DFT results

Calculations on tetragonal CaHfAg2Sn4 in P4/mmm (-1% uniaxial strain along [110]) with PBE yield a computed band gap of 0.00 eV. With rev-vdW-DF2, we obtain for trigonal ScGe2SbSe5 in P3m1 a computed band gap of 0.60 eV. With HSE06@PBE, we obtain for hexagonal Ga2AlAs3 in P63mc a computed band gap of 1.23 eV. Calculations on trigonal YScGaN3 in P3m1 (-3.6% biaxial strain in the (0001) plane, other dimensions held) with PBE yield a computed band gap of 0.65 eV. In experiments on SnO (P4/nmm), the band gap is 0.7 eV (indirect, approximate). With PBE+D3(BJ), we obtain for SnO in Pmn21 a computed band gap of 1.27 eV. With rev-vdW-DF2, we obtain for trigonal SnMoSSe3 in P3m1 a computed band gap of 0.00 eV. Experiment gives unstrained KTa0.5Nb0.5O3 (alloy) a band gap of 3.6 eV. Calculations on tetragonal K2TaNbO6 in P4/mmm (+4.5% shear strain between [110] and [001]) with HSE06@PBE yield a computed band gap of 3.45 eV. Calculations on orthorhombic Ti3Hf2C2N3 in Imm2 (-1% biaxial strain in the (001) plane) with LAK yield a computed band gap of 0.00 eV. Calculations on tetragonal PZT 50/50 in P4mm with B3LYP yield a computed band gap of 4.01 eV. Experimentally, SnO2 (P42/mnm) has a band gap of 3.6 eV (300 K, optical). Calculations on rutile tin dioxide with LAK yield a computed band gap of 1.93 eV. Calculations on triclinic Tl2PbSe3 in P-1 (on the lattice of Tl2SnSe3) with HSE06 yield a computed band gap of 0.00 eV. With PBE, we obtain for orthorhombic Ni3Cu3Sn2 in Pmm2 (+1% biaxial strain in the (001) plane, other dimensions held) a computed band gap of 0.00 eV.